Computed values

Q: What does DFT-r2SCAN give for triclinic Sc13Ga2 (P-1, triclinic)?
A: The net magnetic moment μ is 0.05 μ_B/atom.

Task: estimate the r2SCAN+rVV10 result for monoclinic MnPSe4 (C2/m, monoclinic).
Answer: net magnetic moment μ 0.39 μ_B/atom

Task: estimate the r2SCAN+rVV10 result for CrGeTe4 (Imma).
Answer: net magnetic moment μ 0.37 μ_B/atom

Q: What does r2SCAN+U give for orthorhombic barium nickel fluoride (Cmc21, orthorhombic)?
A: The net magnetic moment μ is 0.00 μ_B/atom.

Q: What does r2SCAN+U give for monoclinic Fe6O7F5 (C2, monoclinic)?
A: The net magnetic moment μ is 0.06 μ_B/atom.

Task: estimate the DFT-r2SCAN result for rhombohedral SrPd(SO4)2 (R-3, rhombohedral).
Answer: net magnetic moment μ 0.00 μ_B/atom

Q: What does DFT-r2SCAN give for rhombohedral Ta2Cr3Fe (R-3m, rhombohedral)?
A: The net magnetic moment μ is 0.56 μ_B/atom.

Task: estimate the DFT-r2SCAN result for SrRh2As2 (P4/nmm).
Answer: net magnetic moment μ 0.06 μ_B/atom

Task: estimate the DFT-r2SCAN result for monoclinic Ce2Cr2Si2C (C2/m, monoclinic).
Answer: net magnetic moment μ 0.00 μ_B/atom

Task: estimate the DFT-r2SCAN result for orthorhombic TlBeMnS3 (Cmcm, orthorhombic).
Answer: net magnetic moment μ 0.00 μ_B/atom

Q: What does DFT-r2SCAN give for hexagonal Fe3Sn2Ge (P6/mmm, hexagonal)?
A: The net magnetic moment μ is 1.19 μ_B/atom.

Task: estimate the r2SCAN+U result for V6O11F (C2).
Answer: net magnetic moment μ 0.39 μ_B/atom

Q: What does r2SCAN+rVV10 give for monoclinic NaCu2AuCl8 (P2/m, monoclinic)?
A: The net magnetic moment μ is 0.00 μ_B/atom.

Task: estimate the DFT-r2SCAN result for cubic ZrCoRhIn (F-43m, cubic).
Answer: net magnetic moment μ 0.00 μ_B/atom

Q: What does DFT-r2SCAN give for EuB6 (Pm-3m)?
A: The net magnetic moment μ is 0.00 μ_B/atom.
As measured, it has a saturation moment per atom of 1 μB (cubic hexaboride).

Q: What does DFT-r2SCAN give for monoclinic ordered Zr0.5Ti0.5CrFe (Cm, monoclinic)?
A: The net magnetic moment μ is 0.00 μ_B/atom.

Task: estimate the r2SCAN+U result for tetragonal Ba2SrCu2HgO6 (P4/mmm, tetragonal).
Answer: net magnetic moment μ 0.00 μ_B/atom

Q: What does DFT-r2SCAN give for tetragonal Co2PtAl3 (P4/mmm, tetragonal)?
A: The net magnetic moment μ is 0.00 μ_B/atom.

Q: What does r2SCAN+U give for CaCrF5 (C2/c)?
A: The net magnetic moment μ is 0.00 μ_B/atom.

Task: estimate the DFT-r2SCAN result for Eu4Mg4Fe3H22 (P-43m).
Answer: net magnetic moment μ 0.85 μ_B/atom

Q: What does DFT-r2SCAN give for cubic ScMnPdPt (F-43m, cubic)?
A: The net magnetic moment μ is 1.15 μ_B/atom.

Task: estimate the DFT-r2SCAN result for tetragonal CrPt6Sn (P4/mmm, tetragonal).
Answer: net magnetic moment μ 0.41 μ_B/atom

Task: estimate the r2SCAN+U result for monoclinic Fe4B6O12S (Cm, monoclinic).
Answer: net magnetic moment μ 0.00 μ_B/atom

Q: What does DFT-r2SCAN give for monoclinic La3CoPt (P21/c, monoclinic)?
A: The net magnetic moment μ is 0.00 μ_B/atom.

Q: What does DFT-r2SCAN give for CaEuCd2Pb2 (P3m1)?
A: The net magnetic moment μ is 0.00 μ_B/atom.

Q: What does DFT-r2SCAN give for monoclinic Tl2PuO2F4 (C2/m, monoclinic)?
A: The net magnetic moment μ is 0.22 μ_B/atom.

Q: What does DFT-r2SCAN give for cubic MgNiIrAl (F-43m, cubic)?
A: The net magnetic moment μ is 0.00 μ_B/atom.

Task: estimate the r2SCAN+U result for rhombohedral Sr3NpO6 (R-3, rhombohedral).
Answer: net magnetic moment μ 0.00 μ_B/atom

Task: estimate the DFT-r2SCAN result for tetragonal SrRhPdSnSb (P4/nmm, tetragonal).
Answer: net magnetic moment μ 0.00 μ_B/atom

Q: What does DFT-r2SCAN give for ZrFeIn5 (P4/mmm)?
A: The net magnetic moment μ is 0.00 μ_B/atom.

Task: estimate the r2SCAN+U+rVV10 result for monoclinic V2AtBr5 (C2, monoclinic).
Answer: net magnetic moment μ 0.00 μ_B/atom

Task: estimate the r2SCAN+U result for monoclinic BiMgCrO5 (P21/c, monoclinic).
Answer: net magnetic moment μ 0.12 μ_B/atom